According to PBEsol, Pb5SiC4 in Cm has a mean atomic volume of 22.1 Å³/atom.
At the r2SCAN level, Fe8Co in I4/mmm shows a mean atomic volume of 11.6 Å³/atom.
According to MACE-MPA-0 (machine-learned potential), SnPbGe6Se6Te2 in Pm has a mean atomic volume of 27.6 Å³/atom.
At the r2SCAN level, Ba7Bi3N2 in I4/mmm shows a mean atomic volume of 36.3 Å³/atom.
According to rigid-ion Morse (force field), Mg2GeO4 in Imma has a mean atomic volume of 10.6 Å³/atom. When Mg2GeO4 (Fd-3m) is measured, the volume is 10.01 Å³/atom (diffraction).
At the HSE06 level, Ge4Si7C in P3m1 shows a mean atomic volume of 19.3 Å³/atom.
At the HSE06+D3 level, InGa3Te2Se2 in Cm (-1% strain applied along the [010] axis) shows a mean atomic volume of 29.1 Å³/atom.
According to MACE-MPA-0 (machine-learned potential), Mn2CoAl in F-43m (under biaxial strain of +0.75% in the (110) plane) has a mean atomic volume of 11.8 Å³/atom.